Calculated properties

Mg3HfPd4 in P4/mmm
functional: PET-OMat-S (machine-learned potential)
remark: without LO-TO splitting
highest zone-center phonon: 282 cm⁻¹

tetragonal Sn2YMg in P4/mmm
functional: r2SCAN+SOC
density of states within about 0.2 eV of the Fermi level: 0.433 states/eV per atom
mean Fermi velocity: 7.381 10⁵ m/s

RbLiGa2S4 in I-4, +3% biaxial strain in the (100) plane, other dimensions held
functional: HSE06 hybrid DFT
remark: without LO-TO splitting
highest zone-center phonon: 359 cm⁻¹

orthorhombic Sn2Ge3Si3 in Amm2
functional: r2SCAN meta-GGA
formation energy: 0.10 eV per atom

Z phase (CrNbN), -1% uniaxial strain along [001]
functional: DFT-LDA
volume: 10.6 Å³ per atom
measured: unstrained CrNbN (P4/nmm): volume 11.36 Å³/atom (diffraction)

tetragonal Ga5P2As2Sb in I-4m2
functional: PET-OMAD-S (machine-learned potential)
bulk modulus: 66 GPa

Au2S in Pn-3m, +1.6% uniaxial strain along [111], other dimensions held
functional: CHGNet 0.3.0 (machine-learned potential)
energy relative to the unstrained cell: 1.461 meV/atom
uniaxial stress, positive in tension: 1.133 GPa

Ru3Al2Si in P4/mmm
functional: SevenNet-0 (machine-learned potential)
bulk modulus: 212 GPa

CaSiN2 in I-42d
functional: WC
volume: 12.0 Å³ per atom
measured: CaSiN2 (Pbca): volume 12.11 Å³/atom (150 K, diffraction)

tetragonal MnFr2I2Cl4 in I4/mmm, +1% biaxial strain in the (001) plane
functional: r2SCAN meta-GGA
largest spin moment on one atom: 3.521 μB
energy relative to the unstrained cell: -12.14 meV/atom
mean in-plane stress, positive in tension: -0.063 GPa

Cu2SnSb in R-3m
functional: MACE-MPA-0 (machine-learned potential)
elastic constant C11: 89.20 GPa
elastic constant C12: 59.48 GPa
elastic constant C13: 63.15 GPa
elastic constant C33: 69.00 GPa
elastic constant C44: 19.52 GPa

chalcopyrite zinc germanium diarsenide
functional: HSE06 hybrid DFT
calculated smallest direct gap: 0.974 eV
measured: band gap 1.15 eV (chalcopyrite, 300 K)

hexagonal AlMoB4 in P6/mmm
functional: DFT (PBEsol)
lattice constant a: 2.969 Å
lattice constant c: 6.706 Å
density: 5.390 g/cm³
mean distance to the nearest neighbour: 1.942 Å

Ruddlesden–Popper Ti2Sr3O7 in I4/mmm, +2.25% shear strain between [100] and [001]
functional: r2SCAN+D3(BJ)
remark: without LO-TO splitting
highest zone-center phonon: 699 cm⁻¹

trigonal AlBNP in P3m1, -3% uniaxial strain along [1-100], other dimensions held
functional: mTASK
calculated band gap: 1.62 eV

tetragonal Zn3La2Ca in P4/mmm
functional: DFT-LDA
formation energy: -0.26 eV per atom